First-principles data

Compound & Symmetry & Case & Functional & Remark & Result & expt. \\
\hline
KO$_8$Ta$_3$ & #59 & - & DFT-PBE & - & mean electron mass 1.07 m_e & - \\
CuIn$_2$PS$_2$ & #119 & - & LAK & - & mean electron mass 0.13 m_e & - \\
BaPbAsBr & Pmm2 & - & DFT-PBE & - & volume 48 Å³/atom & - \\
C$_4$HfMoTa$_2$ & #160 & uniaxial strain ∥ [1$\bar{1}$00]: +1.5% & MACE-MPA-0 (machine-learned potential) & - & volume 11 Å³/atom & - \\
Cr$_4$Si$_5$V$_2$ & #72 & - & DFT-PBE & - & lattice constant a 7.361 Å; lattice constant b 15.53 Å; lattice constant c 4.736 Å & - \\
Pb6SSe5 & C2/m & - & DFT-PBE & doubtful & mean electron mass 0.13 m_e & - \\
NTi & #225 & lattice fixed to that of ZrN & DFT-PBE & - & bulk modulus 83 GPa & unstrained NTi (rock-salt, Fm-3m): bulk modulus = 318 GPa \\
ordered SnZr$_{0.5}$Ti$_{0.5}$O$_3$ & #38 & - & MACE-MPA-0+D3(BJ) (machine-learned potential) & doubtful: it relaxed to a cell whose proportions differ from the given one's by over 8% & volume 14 Å³/atom & - \\
Ta3Mo3ZnGe & R3 & +0.8% uniaxial strain along [0001] & DFT-PBE & - & mean transverse strain -0.268 % & - \\
ordered Sn$_{0.75}$Ge$_{0.25}$S$_2$ & #10 & - & DFT (LDA) & - & hole mass (harmonic mean over directions) 0.382 m_e & - \\
InP$_3$Sc$_2$ & #187 & - & MACE-MPA-0 (machine-learned potential) & - & energy of formation -0.8 eV/atom & - \\
V4OsSb2 & I4/mcm & - & DFT-PBE & - & energy of formation 0.0 eV/atom & - \\
ordered YSc$_{0.75}$Al$_{0.25}$N$_2$ & #10 & - & HSEsol & - & calculated smallest direct gap 1.015 eV & - \\
CsF$_9$Ni$_3$Rb$_2$ & #166 & - & PBE+U & - & energy of formation -2.6 eV/atom & - \\
Se$_2$Ti & #137 & - & PET-OMAD-S (machine-learned potential) & - & volume 21 Å³/atom & Se2Ti (P-3m1): volume = 21.60 Å³/atom (diffraction) \\
3R-MoSe2 & R3m & -0.75% biaxial strain in the (0001) plane & LDA (VWN) & - & mean electron mass 0.51 m_e & MoSe2 (1H monolayer, P63/mmc): electron mass = 0.8 m_e (monolayer, temperature dependence of Shubnikov-de Haas oscillation amplitude) \\
HfOS & #198 & biaxially strained by -0.75% in the (001) plane & PBE0@PBE & - & calculated band gap 4.7 eV & - \\
AlCoO$_6$Sr$_3$ & #167 & - & DFT-r2SCAN & - & net moment 0.0 μB/atom & - \\
CNNbTa & #160 & - & DFT-PBEsol & - & density of states within about 0.2 eV of the Fermi level 0.293 states/eV per atom; mean Fermi velocity 7.676 10⁵ m/s & - \\
L10 FeNi & #123 & biaxially strained by -3% in the (001) plane & PET-OMat-S (machine-learned potential) & - & energy relative to the unstrained cell 15.44 meV/atom; mean in-plane stress, positive in tension -4.606 GPa & - \\
CoGeNiSi & #11 & biaxially strained by -4.5% in the (001) plane & DFT-PBEsol & - & energy relative to the unstrained cell 49.04 meV/atom; mean in-plane stress, positive in tension -14.34 GPa & - \\
AsB$_2$Ga$_2$N$_3$ & #25 & - & PET-OMat-S (machine-learned potential) & without LO-TO splitting & top optical phonon 980 cm-1 & - \\
klockmannite CuSe & #194 & - & r²SCAN+D3(BJ) & - & energy of formation -0.2 eV/atom & formation enthalpy = -39.5 kJ/mol (298 K) \\
CoFeNi & #156 & - & DFT-PBEsol & doubtful & density of states within about 0.2 eV of the Fermi level 1.271 states/eV per atom; spin polarisation near the Fermi level -60.63 %; largest spin moment on one atom 2.306 μB & - \\
ordered GaP$_{0.4}$As$_{0.6}$ & #44 & - & DFT-PBEsol & - & mean electron mass 0.06 m_e & - \\
ZrSiC2 & Cm & - & DFT (LDA) & - & lattice constant a 27.29 Å; lattice constant b 3.257 Å; lattice constant c 5.471 Å; density 4.909 g/cm³; mean distance to the nearest neighbour 1.949 Å; β of the conventional cell 94.46 ° & - \\
ceria (CeO2) & Fm-3m & - & rSCAN & - & calculated smallest direct gap 2.249 eV & smallest direct gap = 3.27 eV (cubic fluorite, powder, UV-vis absorption) \\
AgCrSeTe & #160 & biaxially strained by +1.5% in the (0001) plane & MACE-MPA-0 (machine-learned potential) & - & energy relative to the unstrained cell 2.538 meV/atom; mean in-plane stress, positive in tension 0.963 GPa & - \\
Ni$_3$PtSi$_4$ & #6 & - & revPBE & - & volume 13 Å³/atom & - \\
Au$_2$Se$_3$ & #43 & - & DFT-PBEsol & - & volume 23 Å³/atom & - \\
Al$_5$CoTiW & #123 & - & DFT-PBE & - & density 6.001 g/cm³; mean distance to the nearest neighbour 2.655 Å; lattice constant a 3.755 Å; lattice constant c 8.350 Å; mean distance from the W site to its 12 nearest neighbours 2.789 Å & - \\
ZrNBr & Pmmn & - & r²SCAN+D3(BJ) & doubtful & mean electron mass 0.50 m_e & - \\